| compound | space group | case | measured | functional | remark | result |
|---|---|---|---|---|---|---|
| Sn4N | Cmmm | - | - | LDA | without LO-TO splitting | highest Γ-point phonon frequency 186 cm-1 |
| CdPb3Te4 | C2/m, monoclinic | - | - | r2SCAN | - | hole eff. mass (directional harmonic avg.) 0.165 m_0 |
| W2IrCuAl2 | F222 | - | - | PBEsol | - | frequency of the lowest Γ-point optical mode (negative values denote imaginary frequencies) 104.6 cm-1; electron-phonon mass enhancement parameter λ 0.384; electron mean free path at 300 K 5.471 nm |
| 8H-SiC | P63mc | at 7.5 GPa | SiC (3-layer polytype, F-43m) at ambient pressure: highest zone-centre phonon 795 cm⁻¹ (Raman) | r2SCAN | without LO-TO splitting | highest Γ-point phonon frequency 996 cm-1 |
| Al2PAs | R3m | - | - | r2SCAN | - | hole eff. mass (directional harmonic avg.) 0.309 m_0 |
| NbC | Cmcm | - | - | vdW-DF3-opt2 | - | electronic DOS in a window of about ±0.2 eV centered on the Fermi energy 0.368 states/eV per atom; Fermi velocity averaged over the Fermi surface 5.427 10⁵ m/s |
| NiCuGe3O8 | Cm, monoclinic | - | - | GW (G0W0@r2SCAN) | - | calculated electronic band gap 3.58 eV |
| GaAuNi2 | P4/mmm, tetragonal | - | - | SCAN | doubtful: the average over energy may be far from the value at the Fermi level itself, and can even change the other way | electronic DOS in a window of about ±0.2 eV centered on the Fermi energy 0.520 states/eV per atom; Fermi velocity averaged over the Fermi surface 1.900 10⁵ m/s |
| ZnPdY | Cmcm, orthorhombic | - | - | HSE06 | - | calculated electronic band gap 0.00 eV |
| Co3Fe2Ge | P-3m1, trigonal | uniaxial [0001] strain of -3% | - | r2SCAN+rVV10 | - | net magnetic moment μ 1.81 Bohr magnetons per atom |
| InCdZnPN4 | Pc, monoclinic | - | - | r2SCAN+D4 | doubtful: it includes the strain energy of another functional's geometry | E_mix (ref. Zn2InPN4 and Cd2InPN4, both Pmn21) 8.770 meV atom⁻¹ |
| SrLaSi2 | Cmcm | - | - | PET-OMAD-S (machine-learned potential) | - | frequency of the lowest Γ-point optical mode (negative values denote imaginary frequencies) 86.31 cm-1 |
| Al3As2Sb | P63mc, hexagonal | - | - | PBEsol | without LO-TO splitting | highest Γ-point phonon frequency 375 cm-1 |
| Ta4N2PAs | P-6m2, hexagonal | - | - | r2SCAN | - | ΔE_f -0.73 eV/atom |
| GaB2N2P | I-4m2, tetragonal | P = 6 GPa | - | AM05 | - | calculated minimum vertical band gap 0.841 eV |
| W4Rh | I4/mmm | - | - | HSE06 | - | calculated electronic band gap 0.00 eV |
| AlTlZnS3Te | P1, triclinic | - | - | PET-OMat-S (machine-learned potential) | - | cell volume per atom 26.0 A^3/atom |
| Zn2Li2Ca3P4 | P-3m1, trigonal | - | - | r2SCAN+SOC | - | conduction-band effective mass 0.20 m_0 |
| ZrGeS3Te | P3m1 | on the lattice of ZrSnS3Te | - | r2SCAN+rVV10 | - | electronic DOS in a window of about ±0.2 eV centered on the Fermi energy 0.160 states/eV per atom |
| Ti2PtAl3 | R-3m | - | - | PET-OMat-S (machine-learned potential) | - | elastic constant C44 93.66 GPa; VRH Poisson's ratio 0.234; polycrystalline P-wave velocity 6.252 km/s; v_t (polycrystal) 3.686 km/s; Debye temperature Θ_D from the average sound velocity 483.7 K |
| RbSrCO3F | P-6m2 | +2% biaxial strain in the (10-10) plane, other dimensions held | - | HSE06+BSE | - | binding energy of the first direct exciton 1.952 eV; RI at 589 nm (incl. excitons) 1.603 |
| TaKO2 | P63/mmc, hexagonal | - | - | r2SCAN | - | ε(0) 10.7 |
| NaLiZnSnSe4 | Pc | on the lattice of NaLiZnGeSe4 | - | PBEsol | without LO-TO splitting | highest Γ-point phonon frequency 371 cm-1 |
| SiO2 | P6322 | +3.38% shear strain between [11-20] and [1-100] | unstrained SiO2 (tridymite): refractive index 1.47 (average) | r2SCAN | - | frequency of the lowest Γ-point optical mode (negative values denote imaginary frequencies) 16.82 cm-1; static refractive index n(0) averaged over directions 1.448 |
| rock-salt ZrC | Fm-3m, cubic | - | longitudinal speed of sound 8.24 km/s (298 K), Debye temperature 617 K (NaCl type, 298 K, diffraction, X-ray Debye-Waller factors) | PET-OMAD-S (machine-learned potential) | - | polycrystalline P-wave velocity 7.873 km/s; v_t (polycrystal) 4.576 km/s; Debye temperature Θ_D from the average sound velocity 647.5 K |
| Al2Ga3InSb6 | Pmm2, orthorhombic | - | - | PET-OMAD-S+D3(BJ) (machine-learned potential) | - | ΔE_f -0.03 eV/atom |
| Al4N3P | Pm, monoclinic | biaxial ε_∥ = -1.5%, (001) plane | - | PET-OMAD-S (machine-learned potential) | - | frequency of the lowest Γ-point optical mode (negative values denote imaginary frequencies) 153.4 cm-1 |
| ScSi2 | Cmcm, orthorhombic | constrained to the ScGe2 lattice | - | optB86b-vdW | - | electronic DOS in a window of about ±0.2 eV centered on the Fermi energy 0.425 states/eV per atom |
| CoCu2SiS4 | Pc, monoclinic | - | - | HSE06 | not the ground state | ΔE_f -0.71 eV/atom |
| Ti3WZr2 | R-3m, rhombohedral | - | - | vdW-DF2 | - | cell volume per atom 20.0 A^3/atom |
| ZrGeO4 | Cmmm, orthorhombic | biaxial ε_∥ = -3%, (001) plane | unstrained ZrGeO4 (I41/a): volume 10.41 Å³/atom (diffraction) | WC | - | cell volume per atom 10.7 A^3/atom |
| LuY3O6 | P3m1, trigonal | constrained to the La3LuO6 lattice | - | DD-RSH-CAM | - | calculated electronic band gap 6.17 eV |